DFT results

compound, space group, system, functional, remark, result, experiment
InAlS2, Ima2, -, r2SCAN+D3(BJ), -, direction-averaged hole mass mh (harmonic mean) 0.541 m0, -
cubic AlNbO4, F-43m, -, HSE06 hybrid DFT, -, calculated band gap Eg 6.62 eV, -
trigonal Ba2ZnH6, P-3m1, +2.4% biaxial strain in the (0001) plane, HSE06 hybrid DFT, -, "calculated direct gap Eg,dir 2.497 eV", -
orthorhombic SrSn4Se5, Immm, -1% uniaxial strain along [010], r2SCAN meta-GGA, -, a 4.307 angstrom; lattice parameter b 6.016 angstrom; length of lattice vector c 21.57 angstrom; ρ_calc 5.689 g/cm^3; mean nearest-neighbour (NN) spacing 3.009 angstrom; shortest Sr–neighbor distance in the first coordination shell 3.008 angstrom, -
orthorhombic Ca3MgF8, Immm, -, r2SCAN meta-GGA, -, formation enthalpy -4.06 eV/atom, -
alpha-GeS, -, -, DD-RSH-CAM, -, calculated band gap Eg 1.71 eV, band gap 1.65 eV
tetragonal CeMnGe, P4/nmm, -, HSEsol, -, volume 18.5 Å³/atom, -
orthorhombic LuZr3, Pmm2, -, r2SCAN meta-GGA, -, ρ_calc 7.596 g/cm^3; mean nearest-neighbour (NN) spacing 3.199 angstrom; a 3.300 angstrom; lattice parameter b 5.173 angstrom; length of lattice vector c 5.744 angstrom; average of the 12 shortest interatomic distances from the Lu site 3.271 angstrom, -
cubic PtSi, Pm-3m, -, DFT (PBEsol), -, volume 14.2 Å³/atom, PtSi (Pnma): volume 14.95 Å³/atom (diffraction)
tetragonal AgGaSnS4, I-4, -, r2SCAN meta-GGA, -, direction-averaged hole mass mh (harmonic mean) 1.801 m0, -
trigonal TaMoSe2Te2, P3m1, -, BEEF-vdW, -, calculated band gap Eg 0.00 eV, -
triclinic BiPO2F6, P-1, on the lattice of SbPO2F6, HSE06+D3(BJ), -, calculated band gap Eg 4.68 eV, -
RhAlF6, R-3, -, DFT (PBEsol), -, CBM effective mass 4.45 m0, -
BaSrCuO2Se, I4/mmm, +1% biaxial strain in the (001) plane, r2SCAN+SOC, -, volume 19.3 Å³/atom, -
orthorhombic Sc2InN3, Immm, -, DFT (PBEsol), -, softest optical mode frequency at q = 0 (negative if unstable) 135.2 cm^-1; isotropic average of the lattice thermal conductivity tensor at 300 K 13.49 W/(m K); orientation-averaged phonon thermal conductivity at 300 K for isotopically pure material 13.50 W/(m K), -
tetragonal Rb2AuI, P4/mmm, -, WC, without LO-TO splitting, maximum zone-center phonon frequency (no LO-TO splitting) 92 cm^-1, -
RbKAu4P2, I-4, -, DFT (PBEsol), -, C13 42.69 GPa; C33 119.5 GPa; C44 3.00 GPa; Poisson's ratio from the Hill-averaged bulk and shear moduli 0.430; longitudinal sound velocity vl (polycrystalline) 2.485 km/s; transverse sound velocity vt of the polycrystalline aggregate 0.871 km/s, -
BaSr3CaO5, Cm, -, DFT (PBEsol), -, VRH shear modulus G 52.73 GPa; E_VRH 132.6 GPa; largest normal-mode wavenumber at the simulation cell's Brillouin-zone center 371.5 cm^-1; Poisson's ratio from the Hill-averaged bulk and shear moduli 0.258; longitudinal sound velocity vl (polycrystalline) 5.629 km/s; transverse sound velocity vt of the polycrystalline aggregate 3.217 km/s, -
tetragonal ScRuCo2C, P4/mmm, -1% biaxial strain in the (001) plane, PBEsol+DMFT, -, largest screened d-shell local moment in the paramagnetic phase 0.337 μ_B; largest unscreened (instantaneous) d-shell local moment 1.484 μ_B; m*/m_band 1.677, -
rhombohedral CsGaC2S6, R-3, -, DFT (PBEsol), doubtful, static relative permittivity 13.2, -
monoclinic Rb2CsKAg4Te4, C2/m, -, DFT (PBEsol), -, calculated band gap Eg 0.45 eV, -
Hf8TeSeS2, Imm2, -, r2SCAN meta-GGA, -, ρ_calc 11.32 g/cm^3; mean nearest-neighbour (NN) spacing 2.730 angstrom; a 3.436 angstrom; lattice parameter b 24.34 angstrom; length of lattice vector c 5.959 angstrom; mean bond length at the Se site for 6-fold coordination 2.803 angstrom, -
VNi2Zn, P4/mmm, -, MACE-MPA-0 (machine-learned potential), -, softest optical mode frequency at q = 0 (negative if unstable) 120.5 cm^-1, -
monoclinic LaY2Tl3Se6, C2/m, -, rVV10, doubtful: it includes the strain energy of another functional's geometry, formation enthalpy -1.41 eV/atom, -